formula, space group, method, volume [Å³/atom], expt.
NbSi5C6, No. 156, r2SCAN, 11.0, -
BaLaAgS3, Cmcm, r2SCAN, 26.4, -
SnNb2SSe5, No. 156, LDA, 21.7, -
MgSrS2O8, No. 164, PBEsol, 13.1, -
MgNa2C2O6, No. 166, HSE06, 10.7, MgNa2C2O6 (R-3): volume 10.54 Å³/atom (diffraction)
Cd3S2Se, No. 160, PBEsol, 25.8, -
magnesium telluride, No. 129, HSE06+D3, 31.2, MgTe (P63mc): volume 32.42 Å³/atom (diffraction)
Ir2CuAl, Fm-3m, PBEsol, 13.1, -